DFT results

When magnesium lead iodide (MgPb2I6) (C2/m) is calculated with r²SCAN+D3(BJ), the theoretical band gap is 2.9 eV.

We ran B1WC on strontium scandium selenide (SrSc2Se4) (Fd-3m) and found that its theoretical band gap is 2.7 eV.

When A15 Nb3Au ((110) biaxial strain, ε∥ = +1%, ε⊥ = 0) is calculated with HSE, the theoretical band gap is 0.0 eV. Experiment gives unstrained Nb3Au (A15, Pm-3n) a band gap of 0 eV (a metal, no gap).

When LiYS2 (R-3m) is calculated with DSH, the theoretical band gap is 3.2 eV.

We ran r²SCAN+SOC on barium tantalum phosphide (BaTaP2) (R-3m) and found that its theoretical band gap is 0.0 eV.

We ran vdW-DF-C09 on strontium lanthanum oxide (SrLa2O4) (C2/m) and found that its theoretical band gap is 2.3 eV.

We ran mBJ on AgCuHgGeS4 (I-4) (lattice fixed to that of AgCuHgSnS4) and found that its theoretical band gap is 0.5 eV.

We ran HSE12+SOC on LuTi2Ga4 (I4/mmm) (+3.6% uniaxial strain along [001]) and found that its theoretical band gap is 0.0 eV.

When CsRbSrSe2O8 (R3m) is calculated with HISS, the theoretical band gap is 7.2 eV.

We ran HISS on V2NiSi2 (Immm) and found that its theoretical band gap is 0.0 eV.

When ordered CdS0.2Te0.8 (I-4) is calculated with PBEsol+D3(BJ), the theoretical band gap is 0.6 eV.

We ran r²SCAN on CaZnSi (Imma) and found that its theoretical band gap is 0.0 eV.

We ran HSE on KAsS2 (P-3m1) and found that its theoretical band gap is 1.4 eV.

When MgIr2Ga (P4/mmm) is calculated with LDA (VWN), the theoretical band gap is 0.0 eV.

When TaW3 intermetallic (Immm) (under biaxial strain of +1% in the (001) plane) is calculated with HSE, the theoretical band gap is 0.0 eV.

When BaSr2ZrAl2O9 (P-3m1) ((0001) biaxial strain, ε∥ = +1%, ε⊥ = 0) is calculated with HSE12+SOC, the theoretical band gap is 0.0 eV.

When Zn2CdHgS3Se (Pm) (+2.4% biaxial strain in the (001) plane, other dimensions held) is calculated with HSE, the theoretical band gap is 1.4 eV.

We ran rev-vdW-DF2 on yttrium scandium aluminum nitride (YSc2AlN4) (R3m) and found that its theoretical band gap is 0.2 eV.

We ran RS-DDH+SOC on ordered MgS0.2Se0.2Te0.6 (R3m) and found that its theoretical band gap is 2.7 eV.

When HfSe2 (Pbca) is calculated with DD-RSH-CAM, the theoretical band gap is 1.5 eV. As measured, HfSe2 (P-3m1) has a band gap of 1.24 eV (300 K, transmittance and thermoreflectance).

When LiSbTe2 (R-3m) is calculated with r²SCANh, the theoretical band gap is 1.3 eV.

When 3R-GaSe (uniaxial strain ∥ [1-100]: +2.4%) is calculated with rev-vdW-DF2 (remark: doubtful: two programs disagree under rev-vdW-DF2), the theoretical band gap is 0.5 eV. As measured, unstrained GaSe (R3m) has a band gap of 2.1 eV (Photoluminescence).

When potassium gallium hydride (K2GaH5) (P4/mmm) is calculated with evGW@r²SCAN, the theoretical band gap is 3.9 eV.

When titanium boride (Ti2B) (R-3m) is calculated with DFT-LDA, the theoretical band gap is 0.0 eV.

When Hf3N4 (C2/m) is calculated with MGGAC, the theoretical band gap is 1.5 eV. Experimentally, Hf3N4 (cubic Th3P4 type, I-43d) has a band gap of 1.8 eV (nearly direct; spectroscopy combined with theory, soft X-ray spectroscopy).

When ordered Ga0.25Al0.75As0.75Sb0.25 (P3m1) (under biaxial strain of -1.2% in the (0001) plane) is calculated with vdW-DF3-opt1 (remark: doubtful: the gap is so narrow that the bands may be crossed or inverted), the theoretical band gap is 0.1 eV.

When CsAg2ScP2O8 (P-3m1) is calculated with HSE, the theoretical band gap is 4.1 eV.

When Li2Ba2ZrSe5 (C2/m) is calculated with r²SCAN, the theoretical band gap is 1.0 eV.

We ran DFT-LDA on Y3ScGe4 (Cm) and found that its theoretical band gap is 0.0 eV.

We ran HSE on Al2S2Se (I41md) and found that its theoretical band gap is 3.8 eV.

We ran r²SCAN on SrZn2AgGa intermetallic (I4mm) and found that its theoretical band gap is 0.0 eV.

When CaMnRhP2 (I-4m2) (-0.5% uniaxial strain along [100]) is calculated with HSE, the theoretical band gap is 0.0 eV.